First-principles data

1. fresnoite (Ba2TiSi2O8), biaxial ε_∥ = +4.5%, (001) plane: rigid-ion Morse (force field) volume 14.8 Å³ per atom; vs lab value: unstrained Ba2TiSi2O8 (P4bm): volume = 14.54 Å³/atom (diffraction)
2. cesium peroxide [Immm, #71], under 1 GPa: DFT (PBE) (remark: without LO-TO splitting) highest zone-center phonon 798 cm⁻¹; vs lab value: CsO (Immm) at ambient pressure: highest zone-centre phonon = 742.5 cm⁻¹ (powder, Raman)
3. GeSiCS, freestanding sheet: HSE06 hybrid DFT (remark: doubtful) ionization energy 3.95 eV
4. In3GaSe4 [P3m1, #156], biaxial ε_∥ = +2%, (0001) plane: PBE+D3(BJ) lattice constant a 4.033 Å, lattice constant c 16.33 Å, density 5.268 g/cm³, mean distance to the nearest neighbour 2.629 Å, shortest distance from In to its first shell of neighbours 2.623 Å, longest distance from In to its first shell of neighbours 2.785 Å